Relaxed structures from a DFT study of Nb on Be's site in BeO (P63mc)

They can include metastable forms and reference structures, such as a clean host or a free molecule. Learned potentials proposed many of the starting structures, and made any amorphous part.

A periodic cell (Be51NbO52, net moment 1 μB), relaxed in DD-RSH-CAM with forces of up to 0.19 eV/Å left:
104
Lattice="6.7271 6.991 0 -2.6908 9.3213 0 4.0363 2.3303 8.741" pbc="T T T"
Be 1.388 3.994 0.015
Be 5.282 6.119 0.015
Be 0.013 6.211 0
Be 2.689 6.23 0.001
Be -1.27 8.482 0.017
Be 3.913 8.528 0.01
Be 0.129 10.841 0.014
Be 2.745 10.881 0.006
Be 5.376 10.992 0.017
Be 1.326 13.165 0.006
Be 4.017 13.245 0.007
O 4.027 8.545 1.65
O 1.354 3.89 1.657
O 4.033 3.873 1.66
O 0.004 6.212 1.653
O 2.697 6.22 1.657
O 5.365 6.208 1.657
O -1.337 8.536 1.655
O 1.341 8.546 1.652
O 0.013 10.871 1.656
O 2.706 10.879 1.656
O 5.384 10.894 1.656
O 4.029 13.217 1.656
O 6.724 8.543 1.855
Be 2.69 3.101 2.193
Be 1.347 5.443 2.189
Be 4.029 5.429 2.199
Be 0.004 7.765 2.194
Be 2.686 7.77 2.192
Be 5.377 7.768 2.228
Be -1.351 10.092 2.213
Be 1.355 10.095 2.188
Be 4.047 10.1 2.186
Be 6.723 10.096 2.212
Be 2.692 12.431 2.193
Be 5.384 12.44 2.191
Be 4.034 14.766 2.184
O 2.691 3.104 3.849
O 1.346 5.445 3.828
O 4.033 5.428 3.849
O 0.003 7.765 3.84
O 2.687 7.774 3.834
O 1.352 10.094 3.826
O 4.043 10.095 3.832
O 2.689 12.43 3.846
O 5.385 12.435 3.833
O 4.038 14.764 3.827
O 5.362 7.759 3.864
O 8.086 7.751 3.859
O 6.722 10.119 3.86
Be 1.333 3.896 4.359
Be 4.034 3.88 4.389
Be 2.684 6.223 4.36
Be 5.386 6.214 4.37
Be 1.343 8.547 4.37
Be 4.033 8.543 4.378
Be 6.728 8.547 4.36
Be 0.001 10.857 4.359
Be 2.695 10.863 4.354
Be 5.378 10.882 4.374
Be 4.046 13.213 4.356
Be 6.732 13.207 4.37
Be 5.384 15.528 4.375
O 2.672 6.244 5.994
O 5.408 6.227 6
O 4.036 8.539 6.025
O 9.404 8.51 5.989
O 1.337 8.556 6.02
O 6.733 8.553 6.019
O 2.695 10.843 5.991
O 5.367 10.881 6.022
O 8.039 10.891 5.989
O 4.069 13.209 5.987
O 6.743 13.209 6.02
O 5.379 15.517 6.023
O 4.034 3.88 6.077
Be 4.031 5.559 6.53
Be 8.056 7.738 6.548
Be 9.302 10.032 6.485
Be 1.338 10.111 6.549
Be 6.701 10.104 6.548
Be 2.795 12.359 6.518
Be 8.088 12.431 6.549
Be 4.036 14.745 6.549
Be 2.676 7.795 6.557
Be 5.396 7.782 6.551
Be 4.04 10.081 6.556
Be 5.411 12.433 6.554
Be 6.73 14.759 6.557
O 4.06 5.855 8.12
O 9.04 9.884 8.098
O 3.064 12.243 8.112
O 6.709 5.402 8.211
O 8.023 7.682 8.208
O 2.646 7.85 8.21
O 5.424 7.828 8.206
O 4.059 10.042 8.207
O 6.654 10.106 8.204
O 5.488 12.432 8.21
O 8.129 12.419 8.21
O 6.733 14.761 8.213
O 8.054 17.142 8.211
Nb 3.995 3.845 8.418
Be 5.365 10.87 8.74

A periodic cell (Be51NbO52, charge +3), relaxed in HSE06 with forces of up to 0.11 eV/Å left:
104
Lattice="6.7271 6.991 0 -2.6908 9.3213 0 4.0363 2.3303 8.741" pbc="T T T"
Be 1.457 4.012 0.04
Be 5.311 6.058 0.04
Be 0.013 6.209 0.005
Be 2.685 6.233 0.004
Be -1.291 8.38 0.043
Be 1.332 8.534 0.005
Be 3.867 8.581 0.042
Be 0.173 10.889 0.041
Be 2.715 10.884 0.004
Be 5.28 11.017 0.043
Be 1.346 13.179 0.007
Be 4.017 13.22 0.004
O 0.003 6.213 1.65
O 1.34 8.545 1.65
O 2.703 10.874 1.65
O 4.033 13.214 1.65
O 1.351 3.89 1.654
O 4.031 3.876 1.677
O 2.693 6.222 1.652
O 5.371 6.21 1.654
O -1.344 8.536 1.652
O 4.028 8.547 1.652
O 6.727 8.546 1.677
O 0.008 10.87 1.655
O 5.38 10.888 1.653
Be 2.682 3.097 2.189
Be 4.015 5.445 2.179
Be 1.347 5.467 2.197
Be 0.018 7.751 2.205
Be 2.666 7.769 2.202
Be 1.373 10.083 2.197
Be 4.032 10.105 2.21
Be 2.713 12.416 2.169
Be 5.384 12.456 2.201
Be 4.037 14.748 2.206
Be 5.281 7.718 2.253
Be -1.249 10.033 2.253
Be 6.722 10.216 2.252
O 1.344 5.442 3.83
O 4.037 5.433 3.85
O 0 7.767 3.839
O 2.69 7.771 3.835
O 5.378 7.766 3.837
O 8.077 7.763 3.838
O 1.348 10.093 3.83
O 4.041 10.096 3.836
O 6.727 10.105 3.837
O 2.692 12.428 3.848
O 5.384 12.431 3.834
O 4.04 14.762 3.833
O 2.69 3.104 3.852
Be 4.039 3.88 4.083
Be 2.692 10.847 4.349
Be 4.061 13.217 4.349
Be 1.328 3.908 4.361
Be 2.667 6.232 4.351
Be 5.406 6.219 4.361
Be 1.341 8.54 4.372
Be 4.027 8.548 4.38
Be 6.728 8.548 4.376
Be 0.01 10.847 4.361
Be 5.371 10.884 4.379
Be 6.726 13.211 4.372
Be 5.389 15.523 4.381
O 2.681 6.231 6.001
O 5.399 6.221 6.005
O 4.038 8.54 6.021
O 9.41 8.528 6.005
O 1.339 8.553 6.023
O 6.733 8.55 6.018
O 2.69 10.857 6.001
O 5.374 10.879 6.02
O 8.057 10.887 6.003
O 4.055 13.208 6.002
O 6.738 13.209 6.023
O 5.378 15.525 6.026
O 4.035 3.883 6.345
Be 2.595 3.054 6.401
Be 4.036 5.546 6.4
Be 2.784 12.374 6.396
Be 8.052 7.742 6.544
Be 2.68 7.797 6.542
Be 5.391 7.79 6.541
Be 1.341 10.088 6.533
Be 4.049 10.08 6.542
Be 6.701 10.099 6.54
Be 5.413 12.425 6.543
Be 8.068 12.442 6.534
Be 4.049 14.756 6.538
Be 6.729 14.759 6.551
O 6.706 5.408 8.221
O 4.041 5.684 8.182
O 8.038 7.717 8.211
O 2.665 7.82 8.204
O 5.403 7.8 8.201
O 9.201 9.975 8.18
O 4.053 10.063 8.201
O 6.688 10.099 8.2
O 2.903 12.306 8.183
O 5.441 12.424 8.206
O 8.113 12.42 8.212
O 6.727 14.759 8.216
O 8.06 17.128 8.213
Nb 4.032 3.883 8.537

A periodic cell (Be51NbO52, charge +3), relaxed in DD-RSH-CAM with forces of up to 0.14 eV/Å left:
104
Lattice="6.7271 6.991 0 -2.6908 9.3213 0 4.0363 2.3303 8.741" pbc="T T T"
Be 1.46 4.017 0.041
Be 5.314 6.052 0.04
Be 0.015 6.212 0.006
Be 2.684 6.232 0.003
Be -1.288 8.376 0.046
Be 1.334 8.532 0.006
Be 3.861 8.581 0.046
Be 0.176 10.894 0.041
Be 2.705 10.886 0.004
Be 5.275 11.017 0.045
Be 1.35 13.186 0
Be 4.02 13.211 0.003
O 4.033 13.213 1.65
O 1.351 3.893 1.653
O 4.031 3.875 1.666
O 0.003 6.215 1.65
O 2.691 6.22 1.651
O 5.368 6.206 1.654
O -1.341 8.534 1.653
O 1.343 8.545 1.651
O 4.025 8.546 1.654
O 6.726 8.546 1.679
O 0.011 10.869 1.654
O 2.703 10.875 1.65
O 5.379 10.892 1.654
Be 2.687 3.1 2.183
Be 4.011 5.437 2.175
Be 1.346 5.47 2.199
Be 0.023 7.751 2.207
Be 2.663 7.765 2.203
Be 1.376 10.082 2.198
Be 4.03 10.106 2.209
Be 2.709 12.418 2.165
Be 5.384 12.461 2.202
Be 4.037 14.745 2.205
Be 5.271 7.71 2.255
Be -1.238 10.028 2.255
Be 6.723 10.227 2.255
O 2.692 3.107 3.846
O 1.344 5.441 3.831
O 4.037 5.431 3.846
O 0.001 7.767 3.841
O 2.69 7.77 3.836
O 5.377 7.765 3.835
O 8.079 7.763 3.836
O 1.348 10.094 3.83
O 4.04 10.095 3.834
O 6.726 10.107 3.835
O 2.689 12.429 3.845
O 5.383 12.431 3.834
O 4.039 14.762 3.831
Be 4.039 3.881 4.097
Be 2.667 6.231 4.35
Be 2.692 10.848 4.347
Be 4.06 13.216 4.347
Be 1.329 3.908 4.359
Be 5.405 6.217 4.359
Be 1.342 8.541 4.371
Be 4.026 8.548 4.38
Be 6.729 8.548 4.373
Be 0.011 10.85 4.359
Be 5.369 10.884 4.378
Be 6.726 13.211 4.371
Be 5.389 15.521 4.379
O 2.683 6.23 6.002
O 5.395 6.222 6.003
O 4.038 8.542 6.021
O 6.731 8.549 6.014
O 9.409 8.53 6.003
O 1.339 8.555 6.024
O 2.692 10.86 6
O 5.376 10.877 6.02
O 8.059 10.882 6.003
O 4.053 13.207 6.001
O 6.738 13.206 6.024
O 5.377 15.525 6.023
Be 2.593 3.052 6.403
O 4.036 3.884 6.35
Be 4.036 5.55 6.402
Be 2.788 12.372 6.397
Be 8.052 7.742 6.541
Be 2.68 7.798 6.542
Be 5.39 7.791 6.54
Be 1.341 10.089 6.532
Be 4.05 10.08 6.543
Be 6.701 10.097 6.541
Be 5.413 12.424 6.541
Be 8.068 12.44 6.532
Be 4.049 14.756 6.533
Be 6.729 14.758 6.548
O 6.708 5.414 8.22
O 4.04 5.67 8.189
O 8.043 7.726 8.209
O 2.669 7.814 8.206
O 5.402 7.799 8.203
O 9.212 9.982 8.188
O 4.052 10.065 8.204
O 6.69 10.1 8.202
O 2.893 12.313 8.189
O 5.434 12.423 8.206
O 8.105 12.421 8.216
O 6.728 14.759 8.213
O 8.064 17.121 8.217
Nb 4.035 3.883 8.549

A periodic cell (Be51NbO52, charge +3), relaxed in r2SCAN with forces of up to 0.20 eV/Å left:
104
Lattice="6.7271 6.991 0 -2.6908 9.3213 0 4.0363 2.3303 8.741" pbc="T T T"
Be 1.458 4.012 0.039
Be 5.309 6.057 0.039
Be 0.014 6.207 0.004
Be 2.687 6.235 0.003
Be -1.291 8.38 0.042
Be 1.329 8.533 0.004
Be 3.866 8.581 0.041
Be 0.174 10.887 0.041
Be 2.716 10.884 0.003
Be 5.281 11.018 0.042
Be 1.345 13.178 0.007
Be 4.016 13.222 0.003
O 0.003 6.213 1.649
O 1.34 8.545 1.649
O 2.704 10.874 1.65
O 4.033 13.215 1.65
O 1.35 3.888 1.653
O 4.03 3.875 1.678
O 2.694 6.222 1.652
O 5.371 6.212 1.653
O -1.344 8.538 1.65
O 4.03 8.547 1.65
O 6.727 8.546 1.691
O 0.007 10.87 1.654
O 5.382 10.887 1.651
Be 2.681 3.096 2.191
Be 4.015 5.445 2.18
Be 1.347 5.467 2.197
Be 0.018 7.751 2.205
Be 2.666 7.77 2.202
Be 1.373 10.083 2.197
Be 4.034 10.105 2.21
Be 2.714 12.416 2.17
Be 5.383 12.456 2.201
Be 4.037 14.749 2.206
Be 5.28 7.718 2.256
Be -1.248 10.032 2.257
Be 6.722 10.217 2.256
O 1.344 5.442 3.829
O 0 7.767 3.838
O 2.69 7.771 3.835
O 5.378 7.766 3.839
O 8.078 7.762 3.84
O 1.348 10.093 3.829
O 4.041 10.096 3.836
O 6.727 10.106 3.839
O 5.383 12.43 3.834
O 4.04 14.762 3.832
O 2.692 3.105 3.855
O 4.037 5.432 3.852
O 2.69 12.429 3.851
Be 4.039 3.881 4.094
Be 2.691 10.846 4.349
Be 4.061 13.217 4.35
Be 1.328 3.909 4.361
Be 2.667 6.233 4.35
Be 5.407 6.218 4.362
Be 1.341 8.54 4.372
Be 4.027 8.548 4.381
Be 6.729 8.548 4.376
Be 0.011 10.847 4.362
Be 5.37 10.884 4.381
Be 6.726 13.211 4.372
Be 5.389 15.522 4.383
O 2.681 6.231 6.001
O 5.4 6.221 6.005
O 4.038 8.54 6.022
O 9.41 8.528 6.005
O 1.339 8.553 6.024
O 6.733 8.551 6.018
O 2.689 10.857 6.001
O 5.373 10.879 6.022
O 8.057 10.888 6.003
O 4.055 13.208 6.003
O 6.738 13.209 6.024
O 5.378 15.525 6.027
O 4.035 3.883 6.325
Be 2.594 3.054 6.395
Be 4.037 5.547 6.393
Be 2.785 12.373 6.388
Be 8.052 7.743 6.545
Be 2.68 7.798 6.543
Be 5.392 7.791 6.542
Be 1.34 10.088 6.533
Be 4.049 10.079 6.543
Be 6.701 10.099 6.541
Be 5.414 12.425 6.543
Be 8.069 12.443 6.534
Be 4.049 14.755 6.538
Be 6.729 14.759 6.551
O 6.704 5.405 8.221
O 4.041 5.694 8.175
O 8.038 7.715 8.213
O 2.663 7.821 8.205
O 5.406 7.8 8.202
O 9.192 9.971 8.174
O 4.051 10.061 8.202
O 6.687 10.101 8.2
O 2.912 12.302 8.176
O 5.443 12.424 8.207
O 8.115 12.42 8.213
O 6.726 14.759 8.217
O 8.059 17.131 8.213
Nb 4.033 3.882 8.543
